First-principles data

According to DFT (PBEsol), PdCo2B in Pnma (remark: doubtful) has a net magnetic moment μ of 0.6 Bohr magnetons per atom.
At the HSE06 hybrid DFT level, MgCoTe2 in P-4m2, #115 (remark: not the ground state; doubtful) shows a net magnetic moment μ of 0.8 Bohr magnetons per atom.
At the PBE+U level, Eu4Zn3Si5 in P-6m2, #187 shows a net magnetic moment μ of 0.0 Bohr magnetons per atom.
According to r2SCAN+rVV10, a 2D sheet of titanium tribromide has a net magnetic moment μ of 0.2 Bohr magnetons per atom.
According to DFT (PBEsol), FeCo3 in Cmmm, #65 (-1.2% isotropic strain within the (001) plane) has a net magnetic moment μ of 1.8 Bohr magnetons per atom.
According to r2SCAN meta-GGA, stannite-type copper manganese tin sulfide has a net magnetic moment μ of 0.6 Bohr magnetons per atom. Experiment gives it a saturation moment per atom of 0.5875 μB (in a saturating field, 1.4 K, vibrating-sample magnetometry).
At the RPBE+D3(BJ) level, gadolinium oxybromide in P4/nmm, #129 shows a net magnetic moment μ of 2.3 Bohr magnetons per atom.
According to vdW-DF-cx, TaVSe5 in I4mm, #107 (under 1.5 GPa pressure) has a net magnetic moment μ of 0.0 Bohr magnetons per atom.
At the DFT (PBE) level, BaSrFeBiSe6 in F-43m, #216 (under 0.5 GPa pressure) shows a net magnetic moment μ of 0.3 Bohr magnetons per atom.
According to LDA (VWN), TiAgGa2 in Fm-3m, #225 has a net magnetic moment μ of 0.0 Bohr magnetons per atom.
According to DFT (PBEsol), Sr2TiFeO6 in P4/mmm, #123 has a net magnetic moment μ of 0.3 Bohr magnetons per atom.
According to PW91, EuIn2Si2 in P4mm, #99 has a net magnetic moment μ of 1.4 Bohr magnetons per atom.